Task: estimate the GFN1-xTB (tight binding) result for In2Ga2AlAs5 in Imm2, orthorhombic (remark: without LO-TO splitting).
Answer: highest phonon wavenumber at q = 0 (without LO–TO splitting) 372 1/cm

Q: What does DFT (PBEsol) give for PtZn in P4/nmm?
A: The DOS within ~0.2 eV of EF is 0.395 states/eV per atom, the average vF is 6.699 10⁵ m/s, the Drude plasma energy ħω_p averaged over directions is 6.299 eV, the intraband plasma energy for polarisation parallel to the basal plane is 6.938 eV, the Drude plasma frequency for light polarized along c is 4.769 eV and the orientationally averaged ρλ figure of merit is 9.563 10⁻¹⁶ Ω m².

Task: estimate the DFT (LDA) result for BiGaO3 in Cm, monoclinic (pressurized to 6 GPa).
Answer: theoretical E_gap 1.95 eV

Task: estimate the rSCAN result for TiP in Fm-3m, cubic (constrained to the AlP lattice).
Answer: theoretical E_gap 0.00 eV

Q: What does BEEF-vdW give for Hg4Se3Te in R3m (remark: without LO-TO splitting)?
A: The highest phonon wavenumber at q = 0 (without LO–TO splitting) is 153 1/cm.

Q: What does DFT (r2SCAN) give for tetragonal SiS2 in I-42d?
A: The atomic volume is 22.3 Å³/atom.
As measured, it has a volume of 21.34 Å³/atom (diffraction).

Q: What does DFT (r2SCAN) give for Cr2Co in Fd-3m, cubic?
A: The lowest optical phonon frequency at Γ (imaginary shown as negative) is 141.2 1/cm.

Task: estimate the DD-r²SCANH result for Al3BNP3 in Cm, monoclinic (pressurized to 6 GPa).
Answer: theoretical lowest direct band-gap energy E_dir 1.161 eV

Q: What does optB86b-vdW give for YAuAgAl in F-43m, cubic?
A: The theoretical E_gap is 0.00 eV.

Q: What does r²SCAN+rVV10 give for W2SeS2Te in Cm, monoclinic (remark: without LO-TO splitting)?
A: The highest phonon wavenumber at q = 0 (without LO–TO splitting) is 417 1/cm.

Q: What does optB88-vdW give for SnGe7 in Pmm2, orthorhombic?
A: The theoretical E_gap is 0.00 eV.
In experiments on SnGe7 (alloy, Fd-3m), the band gap is 0.46 eV (film, 295 K, photoluminescence peak).

Q: What does hybrid DFT (HSE06) give for BaSrCu3O5 in Amm2, orthorhombic?
A: The theoretical E_gap is 0.00 eV.

Q: What does hybrid DFT (HSE06) give for CdSnPAs in R3m, rhombohedral (remark: doubtful: it includes the strain energy of another functional's geometry)?
A: The ΔEf is -0.14 eV/atom.

Q: What does PET-OMat-S (machine-learned potential) give for ZnHg2Cu3 in P-3m1 (remark: without LO-TO splitting)?
A: The highest phonon wavenumber at q = 0 (without LO–TO splitting) is 162 1/cm.

Q: What does vdW-DF2 give for AcSBr in P4/nmm, tetragonal (uniaxially strained by +2.4% along [001], zero transverse strain)?
A: The strain energy per atom is 4.340 meV per atom and the applied uniaxial stress (σ > 0 for tension) is 1.760 GPa.

Task: estimate the r²SCAN+D3(BJ)-ATM result for AlP in P42/mnm, tetragonal ((100) biaxial strain, ε = +1.5%).
Answer: strain energy per atom 3.851 meV per atom and average of the two in-plane principal stresses (tension taken as positive) 2.031 GPa